Simulation summary

Compound; Symmetry; Case; Theory; Result; experiment
zabuyelite (Li2CO3); -; under biaxial strain of -2.25% in the (100) plane; DFT (PBE); static ε_r 5.5; unstrained Li2CO3 (monoclinic, C2/c): static permittivity = 4.9 (at 166 kHz)
Al2NP; R3m; -; DFT (PBEsol); volume 14.9 A^3/atom; -
cubic perovskite CsCdF3; Pm-3m; uniaxial [110] strain of +2%; DFT (r2SCAN); computed bandgap energy 4.05 eV; -
AsF5; I4/m; under 1.5 GPa; PBE+D3(BJ); "cell length a 6.246 Å; cell length c 3.844 Å; volumetric mass density 3.763 g/cc; mean distance to the closest neighbouring atom 1.758 Å; minimum first-shell distance around F 1.726 Å; maximum first-shell bond length around fluorine 1.922 Å"; -
layered Li2MnO3; C2/m; +3% biaxial strain in the (001) plane, other dimensions held; vdW-DF; "direction-averaged hole mass m_h (harmonic mean) 2.736 m₀; largest atomic spin magnetic moment 2.633 μB"; unstrained Li2MnO3 (C2/m): ordered moment = 2.296 μB (single crystal, for Mn, 10 K, single-crystal neutron diffraction)
CuCrTe2; P-3m1; -; vdW-DF-cx; ΔH_f -0.03 eV atom⁻¹; -
wurtzite GaAs; P63mc; (10-10) in-plane biaxial strain of +2%, no out-of-plane cell relaxation; DFT (PBEsol); lowest zone-center optical phonon frequency (negative if imaginary) 57.39 cm-1; -
RhCo; R-3m; under biaxial strain of +3.6% in the (11-20) plane; PW91; "N(E) within ~0.2 eV of E_F 1.537 states/eV per atom; average electron speed at the Fermi level 3.350 10⁵ m/s; spin polarization near the Fermi level -35.97 %; largest atomic spin magnetic moment 1.904 μB; strain energy 39.12 meV per atom; mean in-plane normal stress in the tension-positive convention 12.92 GPa"; -
Ta; Im-3m; -; DFT (PBEsol); "elastic stiffness c44 82.60 GPa; VRH Poisson's ratio 0.344; v_L (polycrystal) 4.241 km/s; transverse acoustic velocity v_T in polycrystalline form 2.066 km/s; Debye temperature from elastic constants 265.2 K"; C44 = 81.82 GPa (single crystal, 300 K), Poisson's ratio = 0.35 (body-centered cubic), longitudinal speed of sound = 4240 m/s, or 4.24 km/s (293 K), transverse speed of sound = 2036 m/s, or 2.036 km/s (293 K), Debye temperature = 245 K (representative value)
SrRuO3; Pm-3m; on the lattice of SrNbO3; DFT (PBE); net spin moment 0.46 μ_B/atom; unstrained SrRuO3 (orthorhombic distorted perovskite (GdFeO3 type), Pnma): saturation moment per atom = 0.28 μB (high-field magnetization)
CaLuVO4; Aem2; -; DFT (r2SCAN); largest atomic spin magnetic moment 1.800 μB; -
TiSiO4; F-43m; -; DFT (PBEsol); "G_H 25.86 GPa; Hill Young's modulus E_H 72.25 GPa; elastic stiffness c11 139.9 GPa; elastic stiffness c12 105.6 GPa; elastic stiffness c44 34.04 GPa"; -